Calculated properties

C15 TiCo2, Ag_Ti, substituted fraction x = 1/16 by PBEsol => unit cell dimension a 6.557 angstrom, average bond length at the dopant site (16 nearest neighbors) 2.759 angstrom, lattice volume change on a per-atom basis 0.180 %
Ca2Ru2O7 (I4_1/amd), In_Ru, substituted fraction x = 1/8 by r²SCAN => unit cell dimension a 7.240 angstrom, c-axis lattice parameter 10.25 angstrom, average bond length at the dopant site (6 nearest neighbors) 2.126 angstrom, lattice volume change on a per-atom basis 1.877 %
MgCd3Hg3Te7 (Cm), Sb substituting for Te (site 2 of 7), 1 in 21 by r²SCAN => unit cell dimension a 8.022 angstrom, lattice parameter b 4.636 angstrom, c-axis lattice parameter 26.50 angstrom, average bond length at the dopant site (4 nearest neighbors) 2.744 angstrom, lattice volume change on a per-atom basis -0.257 %
HfZr2Ti3N6 (P2/m) by r²SCAN => unit cell dimension a 5.418 angstrom, lattice parameter b 3.131 angstrom, c-axis lattice parameter 7.668 angstrom
Ga7N2P5 (I-4m2) by r²SCAN => unit cell dimension a 3.681 angstrom, c-axis lattice parameter 35.90 angstrom
SnSi5Ge6 (P2), As substituting for Ge (next to 3 Si and 1 Sn), 1 in 12 by r²SCAN => unit cell dimension a 5.677 angstrom, lattice parameter b 5.632 angstrom, c-axis lattice parameter 8.872 angstrom, average bond length at the dopant site (4 nearest neighbors) 2.497 angstrom, lattice volume change on a per-atom basis 0.097 %
rhombohedral lanthanum aluminium oxide (R-3c) by HSE06 => unit cell dimension a 5.359 angstrom, c-axis lattice parameter 13.07 angstrom, crystal density 6.559 g cm⁻³, ⟨dNN⟩ 2.019 angstrom, avg. distance from Al to its 6 NNs 1.901 angstrom; vs experiment: a = 3.792 Å (pseudocubic, 298 K, pseudocubic cell), density = 6.51 g/cm³ (rhombohedral perovskite)
Sc6P3As2Sb (C2/m) by r²SCAN => unit cell dimension a 16.87 angstrom, lattice parameter b 3.847 angstrom, c-axis lattice parameter 7.762 angstrom
Ag2SnTe3 (Fdd2), Bi_Te (site 1 of 3), substituted fraction x = 1/12 by r²SCAN => unit cell dimension a 9.149 angstrom, lattice parameter b 27.55 angstrom, c-axis lattice parameter 12.78 angstrom, average bond length at the dopant site (4 nearest neighbors) 2.880 angstrom, lattice volume change on a per-atom basis -0.105 %
SrAl2P2 (P6_3/mmc) by r²SCAN => unit cell dimension a 3.900 angstrom, c-axis lattice parameter 17.29 angstrom
Ge4Si5C3 (P3m1), Bi_Ge (site 1 of 4), substituted fraction x = 1/12 by r²SCAN => unit cell dimension a 3.567 angstrom, c-axis lattice parameter 17.94 angstrom, average bond length at the dopant site (3 nearest neighbors) 2.606 angstrom, lattice volume change on a per-atom basis 3.520 %
Zn2SSe (Pmn21) by PBEsol => unit cell dimension a 3.888 angstrom, lattice parameter b 7.785 angstrom, c-axis lattice parameter 5.488 angstrom, crystal density 4.834 g cm⁻³, ⟨dNN⟩ 2.349 angstrom, avg. distance from Zn to its 4 NNs 2.382 angstrom
SrZnC2N4 (P21/m), Si substituting for C (site 1 of 2), 1 in 8 by r²SCAN => unit cell dimension a 3.594 angstrom, lattice parameter b 6.391 angstrom, c-axis lattice parameter 10.31 angstrom, average bond length at the dopant site (2 nearest neighbors) 1.586 angstrom, lattice volume change on a per-atom basis 1.889 %
hexagonal rubidium hexafluorogermanate (P6_3mc) by r²SCAN => unit cell dimension a 5.929 angstrom, c-axis lattice parameter 9.629 angstrom; vs experiment: a = 5.94, c = 9.63 Å (Debye-Scherrer X-ray powder diffraction)
ordered Hf0.75Zr0.25Fe (P4/mmm) by PBEsol => unit cell dimension a 3.103 angstrom, c-axis lattice parameter 12.43 angstrom
TiMo3S7Te (P3m1), Sc substituting for Mo (site 3 of 3), 1 in 9 by rVV10 => unit cell dimension a 3.311 angstrom, c-axis lattice parameter 25.20 angstrom, average bond length at the dopant site (6 nearest neighbors) 2.565 angstrom, lattice volume change on a per-atom basis 1.762 %
Fr2NaAlCl6 (Fm-3m) by HSE06 => unit cell dimension a 10.46 angstrom, crystal density 4.108 g cm⁻³, ⟨dNN⟩ 2.675 angstrom, shortest nearest-neighbor distance 2.349 angstrom
SrCoO6At (P312) by HSE06 => unit cell dimension a 5.122 angstrom, c-axis lattice parameter 5.480 angstrom, crystal density 6.036 g cm⁻³, ⟨dNN⟩ 1.982 angstrom, shortest nearest-neighbor distance 1.903 angstrom
ordered CdS0.5Se0.5 (Pm), In_Cd (site 1 of 6), substituted fraction x = 1/12 by r²SCAN => unit cell dimension a 7.377 angstrom, lattice parameter b 4.259 angstrom, c-axis lattice parameter 10.49 angstrom, average bond length at the dopant site (4 nearest neighbors) 2.631 angstrom, lattice volume change on a per-atom basis 1.436 %
potassium chromium disulfide (R3m), Pb_Cr, substituted fraction x = 1/7 by r²SCAN => unit cell dimension a 3.707 angstrom, c-axis lattice parameter 21.57 angstrom, average bond length at the dopant site (6 nearest neighbors) 2.745 angstrom, lattice volume change on a per-atom basis 4.406 %
ordered AlAs0.6Sb0.4 (Cm) by HSE06 => unit cell dimension a 13.75 angstrom, lattice parameter b 4.152 angstrom, c-axis lattice parameter 10.18 angstrom, crystal density 3.961 g cm⁻³, ⟨dNN⟩ 2.502 angstrom, conventional unit-cell parameter β 119.5 °
Mo3Zn (Pm-3n) by r²SCAN => unit cell dimension a 4.929 angstrom
VMoC (Pca21), B substituting for C, 1 in 8 by r²SCAN => unit cell dimension a 5.924 angstrom, lattice parameter b 4.602 angstrom, c-axis lattice parameter 5.138 angstrom, average bond length at the dopant site (6 nearest neighbors) 2.113 angstrom, lattice volume change on a per-atom basis 0.770 %
eta-Fe5Si3, Al_Fe (15-fold site), substituted fraction x = 1/20 by r²SCAN => unit cell dimension a 6.712 angstrom, c-axis lattice parameter 4.650 angstrom, average bond length at the dopant site (15 nearest neighbors) 2.734 angstrom, lattice volume change on a per-atom basis 0.151 %